First-principles data

Formula; Space group; System; Method; Remark; Result; experimental value
rhombohedral tribarium tungstate (Ba₃WO₆); R3̄, #148; -; vdW-DF3-opt1; -; theoretical energy band gap 3.01 eV; -
hexagonal V₂Ru₃Ir₃; P6̄m2, #187; Au_Ir, 1/9 substitution; PET-OMAD-S (machine-learned potential); -; substitution energy 1.21 eV; -
rhombohedral Ti₂Zr₂MoC₅; R3m, #160; V_C⁰ (site 5 of 5), relative to the pure elements, supercell of 40 atoms; HSE06; doubtful: it includes the strain energy of another functional's geometry; E_form -0.13 eV; -
rhombohedral HfNb₃O₆; R3̄, #148; -; r2SCAN; -; "theoretical largest spacing between adjacent energy levels near the Fermi level 1.274 eV; theoretical gap between the highest occupied and lowest unoccupied levels 1.274 eV"; -
monoclinic BeV₂O₆; C2, #5; Beᵢ⁰, relative to the pure elements, supercell of 36 atoms; r2SCAN; -; E_form -3.30 eV; -
(010)-oriented orthorhombic TaNb₅Ru₆ surface; Immm, #71; 10.3 Å thick film; HSE06; -; theoretical energy band gap 0.00 eV; -
(100)-oriented tetragonal BaNbRhAs₂ surface; I4̄m2, #119; 12.2 Å thick film; r2SCAN; -; surface energy 1.20 J/m2; -
triclinic ordered Sn₀.₂₅Si₀.₂₅Ge₀.₅; P1, #1; Si_Ge⁰ (site 6 of 8), relative to the pure elements, supercell of 32 atoms; r2SCAN; -; E_form 0.10 eV; -
(001)-oriented rock salt thorium mononitride surface; Fm3̄m, #225; 10.2 Å thick film; HISS; -; work function 2.65 eV; ThN (Fm-3m): work function = 3.1 eV
(100)-oriented tetragonal ScZrTaO₆ surface; P4₂nm, #102; 4.8 Å thick film; TM; -; electron affinity (EA) 3.69 eV; -
tetragonal lithium aluminum hydride (LiAlH₄); I4₁/a, #88; (001) surface plane, 5.2 Å thick film; r2SCAN; -; surface energy 0.17 J/m2; -
monoclinic Zr₂TiS₆; C2/m, #12; -; HISS; -; theoretical energy band gap 1.78 eV; -
trigonal Cr₃HfTi₂N₆; P3m1, #156; V_Cr⁰ (site 1 of 3), 48-atom simulation cell; PBEsol; -; "electronic DOS in a window of about ±0.4 eV centered on the Fermi energy 0.446 states/eV per atom; DOS spin polarization near EF 18.19 %; total spin moment per cell 23.29 μ_B; maximum site-projected spin moment 2.220 μ_B"; -
hexagonal thallium bromide (TlBr); P6₃/mmc, #194; (112̄0) surface plane, 11.2 Å thick film; TASK; -; theoretical smallest valence-to-conduction band gap at the same k-point 4.058 eV; bulk TlBr (Pm-3m): smallest direct gap = 3.05 eV (optical)
(010)-oriented monoclinic Sr₂N₂F surface; C2/c, #15; 4.2 Å thick film; PBEsol; -; surface energy 0.77 J/m2; -
monoclinic CsAuI₄O₁₂; C2, #5; V_O⁰ (site 4 of 6), 36-atom simulation cell; r2SCAN; -; "theoretical largest spacing between adjacent energy levels near the Fermi level 1.249 eV; theoretical gap between the highest occupied and lowest unoccupied levels 1.249 eV"; undoped CsAuI4O12 (C2): band gap = 2.6 eV